Computed values

Ba2Zr2Ti3O12 (barium zirconium titanium oxide) (R-3, no. 148) (uniaxially strained by +4.5% along [11-20]) was studied in SevenNet-l3i5+D3(BJ) (machine-learned potential), where its volume equals 13.0 Å³/atom.
Within GGA-PBE, LaLuSc2O6 (P-3m1) (+0.5% biaxial strain in the (0001) plane) is found to have a volume of 14.4 Å³/atom.
In the lab, LiGaGe (P63mc) shows a volume of 17.07 Å³/atom (diffraction). Within CHGNet 0.3.0 (machine-learned potential), LiGaGe (lithium gallium germanide) (P63mc, no. 186) is found to have a volume of 18.4 Å³/atom.
In experiments on AgO (C2/c), the volume is 13.31 Å³/atom (diffraction). Within PET-OMat-S (machine-learned potential), AgO (silver oxide) (P42/mmc, no. 131) is found to have a volume of 15.1 Å³/atom.
In2GaAlN4 (indium gallium aluminum nitride) (Pm, no. 6) (under biaxial strain of +3% in the (010) plane) was studied in GFN1-xTB (tight binding), where its volume equals 15.3 Å³/atom.
the Cd-Zn-Sn compound CdZn2Sn (F-43m, no. 216) was studied in PET-OMat-S (machine-learned potential), where its volume equals 21.4 Å³/atom.
Within GGA-PBEsol, ZrMo3N4 (zirconium molybdenum nitride) (P-3m1, no. 164) (P3m1 ordering, 12% unlike pairs) is found to have a volume of 10.3 Å³/atom.
CuInGeSe4 (I-4) was studied in SevenNet-0+D3(BJ) (machine-learned potential), where its volume equals 24.8 Å³/atom.
Experiment gives unstrained GaAs (F-43m) a volume of 22.59 Å³/atom (diffraction). Within GFN1-xTB (tight binding), zinc-blende GaAs (F-43m, no. 216) (under biaxial strain of -0.75% in the (001) plane) is found to have a volume of 23.9 Å³/atom.
Within GGA-PBEsol, Zn3PSb (P3m1, no. 156) (at 2 GPa) is found to have a volume of 18.2 Å³/atom.
W2Se3Te (Imm2) (-3.6% biaxial strain in the (010) plane) was studied in PBE+D3(BJ), where its volume equals 19.9 Å³/atom.
Cr3Li2TeO8 (R-3m, no. 166) was studied in GGA-PBEsol, where its volume equals 10.8 Å³/atom.
the Nb-Pt-Pd compound Nb6PtPd (P4/mmm, no. 123) (under biaxial strain of +1% in the (110) plane) was studied in GGA-PBE, where its volume equals 17.5 Å³/atom.
Within SevenNet-l3i5 (machine-learned potential), InBa2SbO6 (P4/mmm, no. 123) is found to have a volume of 15.0 Å³/atom.
Ti3Nb3Al2C4 (P3m1) was studied in GGA-PBEsol, where its volume equals 12.7 Å³/atom.
Within GGA-PBEsol, InAlN2 (indium aluminum nitride) (P3m1, no. 156) (uniaxially strained by -4.5% along [0001]) is found to have a volume of 12.7 Å³/atom.
Pb2TiHfO6 (Pmm2) (-2% biaxial strain in the (001) plane) was studied in DFT-LDA, where its volume equals 12.8 Å³/atom.
Within GFN1-xTB (tight binding), WSe3 (tungsten selenide) (P-421m, no. 113) (under biaxial strain of +1.6% in the (001) plane) (remark: doubtful: it relaxed to a cell whose proportions differ from the given one's by over 8%) is found to have a volume of 33.6 Å³/atom.
BiSbS3 (Immm, no. 71) was studied in PET-OMAD-S (machine-learned potential), where its volume equals 23.8 Å³/atom.
Within GGA-PBE, the Li-Mg-Pb-Sn compound Li4Mg2PbSn (R-3m, no. 166) is found to have a volume of 19.2 Å³/atom.
As measured, LaTaO4 (Cmc21) at ambient pressure has a volume of 13.72 Å³/atom (diffraction). LaTaO4 (P-4m2) (at 4 GPa) was studied in GGA-PBEsol, where its volume equals 12.0 Å³/atom.
Within MACE-MPA-0 (machine-learned potential), MgZnO2 (magnesium zinc oxide) (R3m, no. 160) (under biaxial strain of +1.5% in the (0001) plane) is found to have a volume of 12.5 Å³/atom.
Au2AgSn3 (P-3m1) was studied in GGA-PBEsol, where its volume equals 22.5 Å³/atom.
Within GGA-PBEsol, Y2Sc2InN5 (yttrium scandium indium nitride) (R3m, no. 160) is found to have a volume of 12.7 Å³/atom.